{"compound": "CeScSi", "space_group": "I4/mmm, #139", "system": "(001) biaxial strain, ε = -1%", "method": "DFT-PBEsol", "lattice parameter a [Å]": 4.133, "c-axis length [Å]": 15.67, "density [g/cm3]": 5.290, "mean distance to the closest neighbouring atom [Å]": 2.903, "d_min(Si–first shell) [Å]": 2.825, "longest Si bond length in the first coordination shell [Å]": 3.080, "measured": "unstrained CeScSi (I4/mmm): a = 4.3, c = 15.8 Å (single crystal, single-crystal X-ray photographs)"}
{"compound": "Cd5ZnSSe5", "space_group": "R3, #146", "system": "(0001) biaxial strain, ε = -1%", "method": "hybrid DFT (HSE06)", "lattice parameter a [Å]": 7.312, "c-axis length [Å]": 21.02, "density [g/cm3]": 5.397, "mean distance to the closest neighbouring atom [Å]": 2.526, "d_min(Cd–first shell) [Å]": 2.529, "longest Cd bond length in the first coordination shell [Å]": 2.660}
{"compound": "Mo3S2SeTe3", "space_group": "Cm", "system": "at 6 GPa", "method": "r2SCAN+D3(BJ)", "lattice parameter a [Å]": 12.73, "lattice constant b [Å]": 3.320, "c-axis length [Å]": 10.23, "density [g/cm3]": 7.526, "mean distance to the closest neighbouring atom [Å]": 2.493, "d_min(Mo–first shell) [Å]": 2.368}
{"compound": "tin disulfide", "space_group": "P2_1, #4", "method": "hybrid DFT (HSE06)", "lattice parameter a [Å]": 6.094, "lattice constant b [Å]": 10.66, "c-axis length [Å]": 6.431, "density [g/cm3]": 3.286, "mean distance to the closest neighbouring atom [Å]": 2.401, "β angle of the conventional unit cell [°]": 117.8, "measured": "SnS2 (P-3m1): density = 4.6 g/cm³ (specific gravity relative to water)"}
{"compound": "beta-tellurium trioxide", "system": "+2% uniaxial strain parallel to [0001]", "method": "DFT (r2SCAN)", "lattice parameter a [Å]": 4.903, "c-axis length [Å]": 13.34, "density [g/cm3]": 6.300, "mean distance to the closest neighbouring atom [Å]": 1.922, "d_min(Te–first shell) [Å]": 1.922, "longest Te bond length in the first coordination shell [Å]": 1.922, "measured": "unstrained TeO3 (R-3c): a = 4.901, c = 13.03 Å (powder X-ray diffraction), density = 5.07 g/cm³"}
{"compound": "gallium tantalate", "space_group": "Cmmm, #65", "method": "hybrid DFT (HSE06)", "lattice parameter a [Å]": 6.464, "lattice constant b [Å]": 6.685, "c-axis length [Å]": 3.023, "density [g/cm3]": 8.001, "mean distance to the closest neighbouring atom [Å]": 1.974}
{"compound": "IrSnTe", "space_group": "P2_1/c, #14", "system": "(001) biaxial strain, ε = -1.5%", "method": "DFT (r2SCAN)", "lattice parameter a [Å]": 6.601, "lattice constant b [Å]": 6.507, "c-axis length [Å]": 6.780, "density [g/cm3]": 10.93, "mean distance to the closest neighbouring atom [Å]": 2.616, "d_min(Te–first shell) [Å]": 2.595}
{"compound": "SrAgBi", "space_group": "I41md", "method": "DFT (r2SCAN)", "lattice parameter a [Å]": 4.720, "c-axis length [Å]": 16.99, "density [g/cm3]": 7.097, "mean distance to the closest neighbouring atom [Å]": 3.054, "d_min(Bi–first shell) [Å]": 2.775, "longest Bi bond length in the first coordination shell [Å]": 2.789}